Simulation summary

- triclinic MgO3V (P-1): r²SCAN+U calculated smallest valence-to-conduction band separation at the same k-point 1.42 eV
- tetragonal GeMgSb2 (I-42d): HSE06 calculated smallest valence-to-conduction band separation at the same k-point 1.00 eV, calculated energy gap including spin-orbit interaction 0.82 eV
- trigonal As2Sn2Te5 (P-3m1): HSE06 calculated smallest valence-to-conduction band separation at the same k-point 0.30 eV
- tetragonal AgCdCuSiTe4 (I-4): HSE06 calculated smallest valence-to-conduction band separation at the same k-point 1.48 eV, calculated energy gap including spin-orbit interaction 1.27 eV
- BaTi2O5 (Pnma): r²SCAN+U calculated smallest valence-to-conduction band separation at the same k-point 3.69 eV
- Ba2CuZr3F20 (P1): HSE06 calculated smallest valence-to-conduction band separation at the same k-point 3.88 eV
- monoclinic Mg3S2Se (Cc): HSE06 calculated smallest valence-to-conduction band separation at the same k-point 4.08 eV, calculated energy gap including spin-orbit interaction 4.02 eV
- triclinic Cu2O4W (P-1): HSE06 calculated smallest valence-to-conduction band separation at the same k-point 2.68 eV, calculated energy gap including spin-orbit interaction 2.58 eV, density 6.52 g/cm^3, decomposition energy (negative if stable) 37 meV/atom [measured: Cu2O4W (P1): band gap = 1.97 eV (powder, diffuse reflectance)]
- trigonal P2Pd3S8 (P-3m1): HSE06+D3 calculated smallest valence-to-conduction band separation at the same k-point 2.83 eV, calculated energy gap including spin-orbit interaction 2.53 eV, density 3.74 g/cm^3, decomposition energy (negative if stable) -15 meV/atom [measured: optical gap = 2.2 eV (trigonal, approximate)]
- Cu2VO3(PO4) (P-1): r²SCAN+U+rVV10 calculated smallest valence-to-conduction band separation at the same k-point 2.18 eV
- CdGeN2 (Pna21): HSE06 calculated smallest valence-to-conduction band separation at the same k-point 2.30 eV, calculated energy gap including spin-orbit interaction 2.30 eV, density 6.77 g/cm^3, decomposition energy (negative if stable) 59 meV/atom
- double perovskite Ba2NbO6Sc: HSE06 calculated smallest valence-to-conduction band separation at the same k-point 4.23 eV, calculated energy gap including spin-orbit interaction 4.20 eV
- monoclinic Na2Mg2C12O12·2H2O (P2_1/c): HSE06 calculated smallest valence-to-conduction band separation at the same k-point 4.68 eV
- orthorhombic LiN2Nb (Pnma): HSE06 calculated smallest valence-to-conduction band separation at the same k-point 2.22 eV, calculated energy gap including spin-orbit interaction 2.01 eV
- triclinic Ba2CoF20Zr3 (P1): HSE06 calculated smallest valence-to-conduction band separation at the same k-point 3.00 eV
- orthorhombic GeSr2: HSE06 calculated smallest valence-to-conduction band separation at the same k-point 0.81 eV, calculated energy gap including spin-orbit interaction 0.81 eV
- NaMgAs (P4/nmm): HSE06 calculated smallest valence-to-conduction band separation at the same k-point 1.82 eV, calculated energy gap including spin-orbit interaction 1.73 eV
- Sm3ErO6 (Ia-3): HSE06 (remark: 4f levels left out) calculated smallest valence-to-conduction band separation at the same k-point 5.11 eV
- Cd2P2O7 (P-1): HSE06 calculated smallest valence-to-conduction band separation at the same k-point 5.13 eV
- X1-O5SiSm2: HSE06 (remark: 4f levels left out) calculated smallest valence-to-conduction band separation at the same k-point 6.61 eV
- monoclinic CaNb2O6 (C2/m): HSE06 calculated smallest valence-to-conduction band separation at the same k-point 5.27 eV
- CsAsBr4 (C2/m): HSE06 calculated smallest valence-to-conduction band separation at the same k-point 3.45 eV, calculated energy gap including spin-orbit interaction 3.29 eV
- Cd4TeS3 (P-43m): HSE06+D3 calculated smallest valence-to-conduction band separation at the same k-point 1.69 eV, calculated energy gap including spin-orbit interaction 1.56 eV, density 5.26 g/cm^3, decomposition energy (negative if stable) 32 meV/atom
- monoclinic BaNbO6PrSr (P2_1): HSE06 (remark: 4f levels left out) calculated smallest valence-to-conduction band separation at the same k-point 4.74 eV